FeN (F-43m): theory against experiment

Volume
- calculated, r²SCAN+rVV10: 10.85 Å³/atom
- calculated, DFT-HSE06: 11.34 Å³/atom
- calculated, DFT-r2SCAN: 10.95 Å³/atom
- experiment: 9.99 Å³/atom (diffraction)